Crystal, Space group, System, Functional, Remark, Result, experiment
NaAu5Zn, I-4m2, -, MACE-MPA-0 (machine-learned potential), -, G_VRH 20.70 GPa; isotropic Young's modulus in the Voigt–Reuss–Hill (VRH) scheme 57.57 GPa; C11 105.0 GPa; C12 80.77 GPa; C13 66.57 GPa; C33 156.0 GPa, -
Al4C6Ti3, R-3m, -, SevenNet-l3i5 (machine-learned potential), -, G_VRH 119.8 GPa; isotropic Young's modulus in the Voigt–Reuss–Hill (VRH) scheme 298.4 GPa; C11 360.9 GPa; C12 139.8 GPa; C13 96.37 GPa; C33 368.6 GPa, -
HfTiNi2Si2, R3m, -, MACE-MPA-0+D3(BJ) (machine-learned potential), -, G_VRH 78.53 GPa; isotropic Young's modulus in the Voigt–Reuss–Hill (VRH) scheme 204.0 GPa; C11 278.1 GPa; C12 116.5 GPa; C13 112.5 GPa; C33 279.4 GPa, -
AsB4NP2, P3m1, -, PET-MAD-S 1.6 (machine-learned potential), -, G_VRH 95.32 GPa; isotropic Young's modulus in the Voigt–Reuss–Hill (VRH) scheme 242.9 GPa; C11 299.0 GPa; C12 162.2 GPa; C13 49.41 GPa; C33 501.9 GPa, -
CoCu2Ti2, P-3m1, -, EAM (force field), -, G_VRH 34.12 GPa; isotropic Young's modulus in the Voigt–Reuss–Hill (VRH) scheme 92.74 GPa; C11 158.3 GPa; C12 94.88 GPa; C13 70.58 GPa; C33 199.8 GPa, -
Co3Fe3MnPt, P4mm, -, PET-OMat-S (machine-learned potential), not the ground state, G_VRH 42.96 GPa; isotropic Young's modulus in the Voigt–Reuss–Hill (VRH) scheme 116.6 GPa; C11 159.8 GPa; C12 126.6 GPa; C13 122.0 GPa; C33 161.8 GPa, -
Ag2RbSe2Tl, P-3m1, -, GGA-PBEsol, -, G_VRH 16.63 GPa; isotropic Young's modulus in the Voigt–Reuss–Hill (VRH) scheme 43.31 GPa; C11 80.18 GPa; C12 44.03 GPa; C13 20.55 GPa; C33 36.58 GPa, -
RuTaTi2, Ama2, -, SevenNet-0 (machine-learned potential), -, G_VRH 32.27 GPa; isotropic Young's modulus in the Voigt–Reuss–Hill (VRH) scheme 91.48 GPa; νH 0.417; longitudinal wave velocity of the polycrystalline aggregate 4.841 km s⁻¹; transverse sound velocity vt of the polycrystalline aggregate 1.823 km s⁻¹; Debye temperature from elastic constants 243.7 K, -
carbon disulfide (CS2), P42/mnm, -, r2SCAN+D3(BJ), -, G_VRH 2.05 GPa; isotropic Young's modulus in the Voigt–Reuss–Hill (VRH) scheme 5.46 GPa; C11 6.00 GPa; C12 4.86 GPa; C13 4.81 GPa, -
AgCuRb2Te2, P-6m2, on the lattice of K2AgCuTe2, SevenNet-0 (machine-learned potential), -, G_VRH 14.47 GPa; isotropic Young's modulus in the Voigt–Reuss–Hill (VRH) scheme 37.73 GPa; C11 77.13 GPa; C12 45.69 GPa; C13 13.42 GPa; C33 32.86 GPa, -
Lu2SiSe, R-3m, -, MACE-MPA-0 (machine-learned potential), -, G_VRH 42.89 GPa; isotropic Young's modulus in the Voigt–Reuss–Hill (VRH) scheme 107.5 GPa; C11 112.8 GPa; C12 38.69 GPa; C13 55.06 GPa; C33 136.0 GPa, -
Br2H4Pb3, P-3m1, -, DFT-LDA, -, G_VRH 13.26 GPa; isotropic Young's modulus in the Voigt–Reuss–Hill (VRH) scheme 34.91 GPa; C11 50.53 GPa; C12 21.45 GPa; C13 22.11 GPa; C33 52.26 GPa, -
Au2ZnGa3, Pn-3m, -, MACE-MPA-0 (machine-learned potential), -, G_VRH 10.85 GPa; isotropic Young's modulus in the Voigt–Reuss–Hill (VRH) scheme 30.96 GPa; C11 77.62 GPa; C12 66.97 GPa; C44 17.41 GPa; νH 0.427, -
GaNaTe2, I4/mcm, -, PET-MAD-S 1.6 (machine-learned potential), -, G_VRH 10.95 GPa; isotropic Young's modulus in the Voigt–Reuss–Hill (VRH) scheme 28.72 GPa; C11 32.67 GPa; C12 27.16 GPa; C13 9.89 GPa; C33 73.39 GPa, -
HfO6SrTe, P312, -, r²SCAN, -, G_VRH 47.11 GPa; isotropic Young's modulus in the Voigt–Reuss–Hill (VRH) scheme 122.0 GPa; C11 230.8 GPa; C12 114.6 GPa; C13 53.35 GPa, -
CdIn2Te2, P21/m, -, PET-OMAD-S (machine-learned potential), -, G_VRH 9.36 GPa; isotropic Young's modulus in the Voigt–Reuss–Hill (VRH) scheme 25.28 GPa; νH 0.351; longitudinal wave velocity of the polycrystalline aggregate 2.451 km s⁻¹; transverse sound velocity vt of the polycrystalline aggregate 1.174 km s⁻¹; Debye temperature from elastic constants 127.6 K, -
NaAg2InCl6, R3, -, MACE-MPA-0 (machine-learned potential), -, G_VRH 6.05 GPa; isotropic Young's modulus in the Voigt–Reuss–Hill (VRH) scheme 16.84 GPa; C11 38.56 GPa; C12 24.93 GPa; C13 18.89 GPa; C33 32.62 GPa, -
double perovskite Ba2MnMoO6, -, -, r²SCAN, -, G_VRH 67.87 GPa; isotropic Young's modulus in the Voigt–Reuss–Hill (VRH) scheme 174.5 GPa; C11 207.5 GPa; C12 99.80 GPa; C44 79.26 GPa; max. atomic spin moment ms 4.457 μ_B, "ordered moment = 4.04 μB (cubic rock-salt-ordered double perovskite, powder, for Mn, neutron diffraction)"
cadmium metaborate (CdB2O4), Cccm, -, GGA-PBEsol, -, G_VRH 58.12 GPa; isotropic Young's modulus in the Voigt–Reuss–Hill (VRH) scheme 151.8 GPa; 50th-percentile optical transition energy 11.49 eV; νH 0.306; longitudinal wave velocity of the polycrystalline aggregate 6.454 km s⁻¹, -
CoRu2Ta, Pmm2, -, SevenNet-l3i5 (machine-learned potential), -, G_VRH 41.95 GPa; isotropic Young's modulus in the Voigt–Reuss–Hill (VRH) scheme 119.2 GPa; νH 0.420; longitudinal wave velocity of the polycrystalline aggregate 4.838 km s⁻¹; transverse sound velocity vt of the polycrystalline aggregate 1.794 km s⁻¹; Debye temperature from elastic constants 251.1 K, -
RhTa, P21/m, -, PET-OMat-S (machine-learned potential), -, G_VRH 69.72 GPa; isotropic Young's modulus in the Voigt–Reuss–Hill (VRH) scheme 189.4 GPa; νH 0.359; longitudinal wave velocity of the polycrystalline aggregate 4.646 km s⁻¹; transverse sound velocity vt of the polycrystalline aggregate 2.181 km s⁻¹; Debye temperature from elastic constants 289.6 K, -
lithium nitride (Li3N), Pm-3m, -, DFT-LDA, -, G_VRH 26.11 GPa; isotropic Young's modulus in the Voigt–Reuss–Hill (VRH) scheme 65.86 GPa; C11 124.9 GPa; C12 6.42 GPa; C44 13.98 GPa, -
Ag2CoCu3Sn6, P3m1, -, MACE-MPA-0 (machine-learned potential), -, G_VRH 23.97 GPa; isotropic Young's modulus in the Voigt–Reuss–Hill (VRH) scheme 64.19 GPa; C11 94.99 GPa; C12 57.96 GPa; C13 46.11 GPa; C33 107.9 GPa, -
Ni7Au2, P-62m, -, MACE-MPA-0 (machine-learned potential), -, G_VRH 30.37 GPa; isotropic Young's modulus in the Voigt–Reuss–Hill (VRH) scheme 85.52 GPa; C11 197.6 GPa; C12 159.9 GPa; C13 94.65 GPa; C33 300.9 GPa, -
GaMoO2, R-3m, -, PET-MAD-S 1.6 (machine-learned potential), -, G_VRH 112.5 GPa; isotropic Young's modulus in the Voigt–Reuss–Hill (VRH) scheme 273.6 GPa; C11 291.7 GPa; C12 141.4 GPa; C13 30.72 GPa; C33 462.1 GPa, -
NiPt6Rh4Ru, P-1, -, PET-OMat-S (machine-learned potential), -, G_VRH 95.51 GPa; isotropic Young's modulus in the Voigt–Reuss–Hill (VRH) scheme 253.1 GPa; νH 0.325; longitudinal wave velocity of the polycrystalline aggregate 4.722 km s⁻¹; transverse sound velocity vt of the polycrystalline aggregate 2.403 km s⁻¹; Debye temperature from elastic constants 328.2 K, -
AsB4P3, Amm2, on the lattice of B4P3Sb, SevenNet-l3i5 (machine-learned potential), -, G_VRH 72.13 GPa; isotropic Young's modulus in the Voigt–Reuss–Hill (VRH) scheme 179.9 GPa; νH 0.247; longitudinal wave velocity of the polycrystalline aggregate 8.029 km s⁻¹; transverse sound velocity vt of the polycrystalline aggregate 4.655 km s⁻¹; Debye temperature from elastic constants 651.4 K, -
AlCo3Mo2, P4/mmm, -, MACE-MPA-0 (machine-learned potential), -, G_VRH 115.3 GPa; isotropic Young's modulus in the Voigt–Reuss–Hill (VRH) scheme 299.8 GPa; C11 394.7 GPa; C12 143.0 GPa; C13 200.4 GPa; C33 373.1 GPa, -
Ca2Cl2HgO2, C2/m, -, MACE-MPA-0+D3(BJ) (machine-learned potential), -, G_VRH 14.76 GPa; isotropic Young's modulus in the Voigt–Reuss–Hill (VRH) scheme 40.39 GPa; νH 0.368; longitudinal wave velocity of the polycrystalline aggregate 3.923 km s⁻¹; transverse sound velocity vt of the polycrystalline aggregate 1.792 km s⁻¹; Debye temperature from elastic constants 222.2 K, -
Al3CoTa2, R-3m, -, SevenNet-l3i5 (machine-learned potential), -, G_VRH 76.59 GPa; isotropic Young's modulus in the Voigt–Reuss–Hill (VRH) scheme 199.6 GPa; C11 257.4 GPa; C12 117.6 GPa; C13 113.2 GPa; C33 326.0 GPa, -
K3Te4V, I-43m, -, PET-OMAD-S (machine-learned potential), -, G_VRH 3.82 GPa; isotropic Young's modulus in the Voigt–Reuss–Hill (VRH) scheme 10.55 GPa; C11 29.47 GPa; C12 7.03 GPa; C44 1.48 GPa; νH 0.379, -
B4CoNi7, Cmm2, -, PET-OMat-S (machine-learned potential), -, G_VRH 97.24 GPa; isotropic Young's modulus in the Voigt–Reuss–Hill (VRH) scheme 258.8 GPa; νH 0.331; longitudinal wave velocity of the polycrystalline aggregate 6.866 km s⁻¹; transverse sound velocity vt of the polycrystalline aggregate 3.454 km s⁻¹; Debye temperature from elastic constants 560.5 K, -